Simulation summary

[r²SCAN] KTlTeSe4 [Cm]: atomic volume = 30.5 Å^3/atom
[GGA-PBEsol] VSrNO₂ [P4mm]: atomic volume = 12.2 Å^3/atom
[GGA-PBEsol] MnBaCs₂Br₆ [P-3m1]: atomic volume = 39.6 Å^3/atom
[BEEF-vdW] CdAuNi₂ [P4/mmm], +1% [100] uniaxial strain: atomic volume = 15.2 Å^3/atom
[HSE] In8SnPb [C2/m]: atomic volume = 27.3 Å^3/atom
[SevenNet-0 (machine-learned potential)] InGaSSe [R3m]: atomic volume = 23.3 Å^3/atom
[optPBE-vdW] Pb2SiC [P3m1]: atomic volume = 22.1 Å^3/atom
[r2SCAN+SOC] PbZnF₆ [R-3]: atomic volume = 13.8 Å^3/atom [experimental value: volume = 13.86 Å³/atom (diffraction)]
[PBEsol+D3] CaAs₂S₄ [R-3m]: atomic volume = 20.4 Å^3/atom
[DFT-LDA] Ir₃W [Pm-3m]: atomic volume = 14.1 Å^3/atom [experimental value: Ir3W (P63/mmc): volume = 14.35 Å³/atom (diffraction)]
[vdW-DF3-opt2] TiNbVW [F-43m], -0.75% biaxial strain in the (001) plane: atomic volume = 15.6 Å^3/atom
[r2SCAN+rVV10] Pd₄Mn₄Ge [I4/mmm] (remark: not the ground state): atomic volume = 14.8 Å^3/atom